According to PBE, CsHgF3 (P4/mmm) (under +2% of biaxial strain in the (001) plane) has a computed largest energy gap near the Fermi level of 0.591 eV and a computed highest occupied to lowest unoccupied eigenvalue gap of 0.591 eV.
According to TPSS, Pt4SiGe3 (Pm, monoclinic) has an electronic density of states near the Fermi level (within about 0.4 eV) of 0.270 states/eV per atom.
At the PBE level, the (11-20) surface of VSiC2 (R3m) (4.6 Å film) (remark: doubtful: it includes the strain energy of another functional's geometry) shows a surface energy of 2.17 J m⁻².
At the PBE level, the (110) surface of Fe2PtNi (Pmmm) (4.3 Å film) shows an electronic density of states near the Fermi level (within about 0.2 eV) of 1.089 states/eV per atom, a DOS spin polarization near E_F of -61.59 % and a largest single-site spin moment (m_max) of 2.872 Bohr magnetons.
At the PBEsol level, rock-salt MgO(110) (22.3 Å film) shows a conduction band minimum below the vacuum level of 2.47 eV. In the lab, MgO (rocksalt, Fm-3m) shows an electron affinity of 0.85 eV (300 K).
According to SevenNet-l3i5 (machine-learned potential), a neutral N vacancy defect (Vac_{N}) in CrN (I4/mmm, tetragonal) (32-atom cell, Cr-rich) has an E_form of -0.74 eV.
According to LDA, quaternary Heusler RuFeCoSi(110) (4.0 Å film) has a surface energy of 2.46 J m⁻².
According to PBE, neutral interstitial N (N_{i}) in GaAl2BN4 (Aem2, orthorhombic) (32-atom cell) has a max. displacement of host atoms of 0.644 Å.
At the LDA level, Ga4AlP5(11-20) (R3m, rhombohedral) (5.7 Å film) shows an E_vac − E_VBM of 5.61 eV.
According to revPBE, B-phase VO2(001) (18.5 Å film) has an electronic density of states near the Fermi level (within about 0.2 eV) of 0.421 states/eV per atom, a DOS spin polarization near E_F of 99.91 % and a largest single-site spin moment (m_max) of 1.278 Bohr magnetons.
At the PBEsol level, TaReSi4(110) (C2/m, monoclinic) (9.0 Å film) shows an electronic density of states near the Fermi level (within about 0.2 eV) of 0.420 states/eV per atom.
According to PBE, the (010) surface of YTlGe (Cmcm) (10.3 Å film) (remark: doubtful) has an electronic density of states near the Fermi level (within about 0.2 eV) of 0.532 states/eV per atom.
According to PBE, tetragonal ZrO2 (remark: doubtful: it includes the strain energy of another functional's geometry) has an E_form of -3.41 eV per atom. Experiment gives ZrO2 (phase not stated) a formation enthalpy of -1101 kJ/mol (298 K).
According to SevenNet-l3i5 (machine-learned potential), BaSrSnTiO6 (Pmm2, orthorhombic) has a Debye temperature (elastic) of 512.6 K.
At the r2SCAN level, TaNbTi6Si8 (Fmmm, orthorhombic) shows an electronic density of states near the Fermi level (within about 0.4 eV) of 0.541 states/eV per atom.
According to HSE06@PBE, Hf3ZrO8 (I-42m, tetragonal) has a computed largest energy gap near the Fermi level of 6.409 eV and a computed highest occupied to lowest unoccupied eigenvalue gap of 6.409 eV.
According to PBEsol, Si3GeAs4O2 (P1, triclinic) has an effective mass of electrons of 0.33 m₀.
At the PBE+D3 level, a neutral N vacancy (site 3 of 4) in Ga3AlN4 (Pm) (32-atom cell, from the pure elements) (remark: doubtful: it includes the strain energy of another functional's geometry) shows an E_form of 4.29 eV.
According to r2SCAN, zinc-blende SnC(110) (F-43m, cubic) (5.3 Å film, hydrogen-capped) has a conduction band minimum below the vacuum level of 2.25 eV.
According to PBEsol, Pr2O2Se (P-3m1, trigonal) has a lattice constant a of 3.912 Å, a c lattice constant of 6.927 Å, a mass per unit volume of 7.106 g/cm^3, an average nearest-neighbor distance of 2.470 Å and a minimum nearest-neighbour distance of 2.334 Å. When Pr2O2Se (P-3m1) is measured, a = 4.009, c = 7.031 Å (diffraction) and the density is 6.65 g/cm³ (hexagonal).
At the LDA level, In4Al2P3As3 (Cm) shows an effective mass of electrons of 0.06 m₀.
According to PBEsol, a neutral N interstitial (N_{i}) in ullmannite-type PdSbSe (24-atom cell) has an electronic density of states near the Fermi level (within about 0.4 eV) of 0.415 states/eV per atom.
According to PET-OMat-S (machine-learned potential), In3GaN4(010) (Cm, monoclinic) (8.6 Å film) has a surface energy of 1.25 J m⁻².
According to LDA, a neutral Cd vacancy defect (Vac_{Cd}) in spinel CdIn2O4 (28-atom cell) has a computed largest energy gap near the Fermi level of 0.930 eV and a computed highest occupied to lowest unoccupied eigenvalue gap of 0.000 eV.